Calculated properties

Task: estimate the PET-OMat-S (machine-learned potential) result for NbPt6Ga (space group P4/mmm).
Answer: Hill shear modulus 78.05 GPa, Young's modulus E in the Hill approximation 209.2 GPa, elastic stiffness c11 305.0 GPa, elastic stiffness c12 172.2 GPa, elastic stiffness c13 178.0 GPa and elastic stiffness c33 293.5 GPa

Q: What does MS-B86bl give for Ag2CdSnSTe3 (space group Cm) (Cm order with 50% unlike pairs) (remark: doubtful: it includes the strain energy of another functional's geometry)?
A: The formation enthalpy is -0.21 eV per atom.

Q: What does DFT (PBEsol) give for Ag4CuAuTa2Te8 (space group I-4m2)?
A: The reciprocal of the direction-averaged inverse hole effective mass is 0.392 m_e.

Q: What does DFT (r2SCAN) give for Ga2BP2As (space group I-4m2)?
A: The computed smallest valence-to-conduction band gap at the same k-point is 0.731 eV.

Q: What does hybrid DFT (HSE06) give for Ta2CoZn (space group P4/mmm)?
A: The V/N is 14.9 Å³ per atom.

Task: estimate the hybrid DFT (HSE06) result for Pd4Ag2ZnCd (space group P4/mmm).
Answer: V/N 16.0 Å³ per atom

Task: estimate the DFT (PBEsol) result for Zr3Nb4N7 (space group R-3m) (at 6 GPa).
Answer: N(E) within ~0.4 eV of EF 0.395 states/eV per atom

Task: estimate the r2SCAN+rVV10 result for MoCoGaC (space group P6_3mc).
Answer: V/N 11.7 Å³ per atom

Q: What does DFT (r2SCAN) give for W3RuS4 (space group P-1)?
A: The formation enthalpy is -0.39 eV per atom.

Task: estimate the DFT (PBEsol) result for LuZnPO (space group R-3m) (uniaxial strain ε = -2.4% along [0001]).
Answer: V/N 15.3 Å³ per atom

Q: What does DFT (r2SCAN) give for Sn3InN (space group Pm-3m)?
A: The V/N is 22.3 Å³ per atom.

Q: What does r2SCAN-L give for Zr4In2AlGa (space group Cmmm) (+1% biaxial strain in the (001) plane)?
A: The computed bandgap is 0.00 eV.

Q: What does DFT (r2SCAN) give for YbPt5 (space group P6/mmm) (+2.4% strain along the [0001] axis, no transverse cell relaxation)?
A: The uniaxial normal stress (compression negative) is 8.827 GPa.

Task: estimate the DFT-LDA result for Cr2CdC (space group Cm) (120° spiral spin structure).
Answer: N(E) within ~0.4 eV of EF 0.855 states/eV per atom

Task: estimate the N12 result for W3Ge (space group Pm-3n).
Answer: B0 284 GPa

Q: What does DFT (r2SCAN) give for BaSrInVO6 (space group F-43m) (remark: doubtful)?
A: The reciprocal of the direction-averaged inverse hole effective mass is 1.267 m_e.

Q: What does AK13 give for C3H7PO2 (space group P-1) (at 2 GPa)?
A: The reciprocal of the direction-averaged inverse hole effective mass is 3.572 m_e.

Task: estimate the SevenNet-l3i5 (machine-learned potential) result for Hf2Ni2Au (space group P4/mbm).
Answer: Hill shear modulus 45.74 GPa, Young's modulus E in the Hill approximation 125.4 GPa, elastic stiffness c11 218.5 GPa, elastic stiffness c12 140.6 GPa, elastic stiffness c13 131.0 GPa and elastic stiffness c33 211.0 GPa

Q: What does DFT (PBEsol) give for hcp Mg (space group P6_3/mmc) (+3% biaxial strain parallel to (0001), zero out-of-plane strain) (remark: doubtful)?
A: The N(E) within ~0.2 eV of EF is 0.403 states/eV per atom and the energy relative to the unstrained structure is 9.161 meV per atom.

Q: What does EAM (force field) give for Co4Cu (space group R-3m)?
A: The Hill shear modulus is 60.86 GPa, the Young's modulus E in the Hill approximation is 162.1 GPa, the elastic stiffness c11 is 271.3 GPa, the elastic stiffness c12 is 119.9 GPa, the elastic stiffness c13 is 94.16 GPa and the elastic stiffness c33 is 288.2 GPa.

Q: What does DFT (r2SCAN) give for TaCoNiAl (space group F-43m) (remark: doubtful: a missing or small moment may come from starting with too little spin, or none)?
A: The formation enthalpy is -0.39 eV per atom.

Q: What does mBEEF give for Mg2YAsO6 (space group R3) (R3 order with 23% unlike pairs)?
A: The formation enthalpy is -2.68 eV per atom.

Task: estimate the DFT (r2SCAN) result for a nanosheet of CuCl2 (uniaxial strain εyy = -2.4%, y in-plane and ⊥ shortest lattice vector).
Answer: length of lattice vector a 3.311 Å, unit cell dimension b 6.728 Å, mean nearest-neighbour (NN) spacing 2.282 Å, vertical distance between the top and bottom atoms 2.736 Å, min. Cl–1NN distance 2.282 Å and maximum first-shell Cl–neighbour separation r_max 2.282 Å

Task: estimate the DFT (r2SCAN) result for InYSe2 (space group C2/c).
Answer: N(E) within ~0.2 eV of EF 0.291 states/eV per atom

Task: estimate the hybrid DFT (HSE06) result for Sc4BiTeSeS (space group P2/m).
Answer: computed bandgap 0.00 eV

Q: What does r2SCAN+rVV10 give for MgZr3Ir2NiIn2 (space group Amm2)?
A: The formation enthalpy is -0.64 eV per atom.

Task: estimate the PET-OMat-S (machine-learned potential) result for Ir3Au2 (space group R-3m) (remark: without LO-TO splitting).
Answer: highest phonon wavenumber at q = 0 (without LO–TO splitting) 192 cm^-1

Q: What does DFT (r2SCAN) give for MnSn2TaO8 (space group Cmmm)?
A: The N(E) within ~0.4 eV of EF is 0.119 states/eV per atom, the spin polarization ratio near the Fermi energy is 100 % and the maximum spin magnetic moment on a single atom is 3.483 Bohr magnetons.

Q: What does hybrid DFT (HSE06) give for a nanosheet of TiSn3Se8 (uniaxial strain εyy = +0.75%, y in-plane and ⊥ shortest lattice vector)?
A: The lateral strain ε_lat (in-plane) is -0.153 %.

Q: What does SevenNet-l3i5 (machine-learned potential) give for Ti5FeZn4 (space group P4/mmm) (remark: doubtful: it relaxed to a cell whose proportions differ from the given one's by over 8%)?
A: The elastic stiffness c44 is 62.94 GPa, the VRH Poisson's ratio is 0.368, the polycrystalline longitudinal elastic wave velocity vl is 5.236 km/s, the isotropic aggregate VS is 2.394 km/s and the θD from elastic constants is 324.7 K.

Experiment gives TaB (Cmcm) a bulk modulus of 302 GPa (compression measurement).
Q: What does DFT (PBEsol) give for TaB (space group Pnma)?
A: The B0 is 303 GPa.

Task: estimate the DFT (PBEsol) result for HfZr4N5 (space group I4/mmm) (+1.2% (001) biaxial strain).
Answer: computed bandgap 0.00 eV